First-principles data

When CdCsNaTe2 in I-4m2, No. 119 is calculated with r²SCAN+rVV10, the density is 4.88 g/cm³ and the cohesive energy is 2.65 eV/atom.
When Nd2O2Te in P-3m1, No. 164 is calculated with PBE, the formation energy is -2.77 eV per atom.
When Ga2Lu4O in I4/mmm, No. 139 is calculated with r2SCAN, the bulk modulus is 86 GPa.
When CrI2 in P63/mcm, No. 193 is calculated with r²SCAN+rVV10, the density is 5.39 g/cm³, the energy above competing phases is 209 meV/atom, the cohesive energy is 2.60 eV/atom and the states at Fermi level is 0.55 per eV per atom. Experiment gives CrI2 (phase not stated) a density of 5.1 g/cm³ (298 K) and a cohesive energy of 2.65 eV per atom (heats of formation).
We ran PBE on AcLaMn2O6 in R32, No. 155 (transition: Curie) and found that its energy of disordered spins above the order is 88 meV per spin, its share of their size that disordered spins keep is 97 % and its change of pressure as the spins disorder is -0.3 GPa.
We ran r²SCAN+rVV10 on orthorhombic HfO3Sr in Pnma, No. 62 and found that its formation energy is -3.71 eV per atom. As measured, HfO3Sr (Pnma) has a formation enthalpy of -1784 kJ/mol (298 K, Kubaschewski's thermochemical tables).
We ran HSE06 on I2O2Sr2Zn in Cmce, No. 64 and found that its calculated least direct gap is 3.66 eV.
When Cl4PdRb2 in P4/mmm, No. 123 is calculated with HSEsol, the formation energy is -1.57 eV per atom.
When CaO6Os2 in R32, No. 155 is calculated with r²SCAN linear response, Monte Carlo, the Néel temperature by linear response is 775 K.
We ran PBE on B2IrP5Si in P1, No. 1 and found that its density is 5.13 g/cm³ and its cohesive energy is 5.02 eV/atom.
When IrNbSi in F-43m, No. 216 is calculated with HSE06, the calculated band gap is 1.15 eV.
We ran PBE on Au3ClCs4 in Im-3m, No. 229 and found that its volume is 40.8 Å³ per atom.